Calculated properties

Within r2SCAN, NaLiSrBr4 in Cm (at 3 GPa) is found to have a frequency of the lowest Γ-point optical mode (negative values denote imaginary frequencies) of 39.45 cm^-1.
SbF3 in Cmcm, no. 63 was studied in LDA (remark: doubtful: it includes the strain energy of another functional's geometry), where its formation energy from the elements equals -2.47 eV per atom. As measured, SbF3 (orthorhombic, Ama2) has a formation enthalpy of -915.5 kJ/mol (298 K).
Sn3S2Se2Te2 in P3m1 was studied in vdW-DF3-opt1, where its DOS near E_F (about ±0.2 eV) equals 0.331 states/eV per atom.
CoZr2Si2 in C2/m, no. 12 (uniaxial strain ∥ [010]: +1.6%, transverse dimensions constant) was studied in PBEsol (remark: without LO-TO splitting), where its top zone-centre optical mode equals 412 cm^-1.
Hf2TiZrO8 in C222, no. 21 was studied in PBEsol (remark: without LO-TO splitting), where its top zone-centre optical mode equals 823 cm^-1.
GaCd2Ag in R3m, no. 160 was studied in r2SCAN+SOC, where its formation energy from the elements equals 0.03 eV per atom.
GaCdRhIr in F-43m, no. 216 was studied in HSE06, where its DOS near E_F (about ±0.2 eV) equals 0.236 states/eV per atom and its average Fermi velocity equals 9.742 10⁵ m/s.
AlYO3 in R32, no. 155 was studied in PET-OMAD-S (machine-learned potential), where its G_VRH equals 81.00 GPa, its modulus of elasticity (Hill average) equals 211.8 GPa, its elastic stiffness constant C11 equals 318.6 GPa, its elastic stiffness constant C12 equals 155.6 GPa, its elastic stiffness constant C13 equals 120.8 GPa and its elastic stiffness constant C33 equals 241.5 GPa.
Within r2SCAN, stannite SnZnCu2Se4 (-0.8% strain applied along the [110] axis) is found to have a cell volume per atom of 23.0 Å³/atom. Measurements on unstrained SnZnCu2Se4 (I-42m) find a volume of 22.93 Å³/atom (diffraction).
Within r2SCAN, Ca2K2SbAs in P4mm, no. 99 is found to have an average electron effective mass of 0.28 m0.
Within TM, AlInSc4 in P-6m2, no. 187 is found to have a cell volume per atom of 21.8 Å³/atom.
MnP-type PtGe (-0.75% (100) biaxial strain) was studied in r2SCAN, where its DOS near E_F (about ±0.2 eV) equals 0.227 states/eV per atom, its strain energy equals 1.115 meV/atom and its mean in-plane stress (negative in compression) equals -1.539 GPa.
FeB2 in P63/mmc, no. 194 was studied in HSEsol, where its frequency of the lowest Γ-point optical mode (negative values denote imaginary frequencies) equals 284.5 cm^-1.
Ti3N in R-3c, no. 167 was studied in PBEsol, where its formation energy from the elements equals -1.07 eV per atom.
AuPS2 in Pm (+2% biaxial strain in the (100) plane) was studied in optB86b-vdW, where its cell volume per atom equals 22.4 Å³/atom.
Pb2H2O2ClBr in P3m1 was studied in r2SCAN, where its direction-averaged hole mass m_h (harmonic mean) equals 1.757 m0.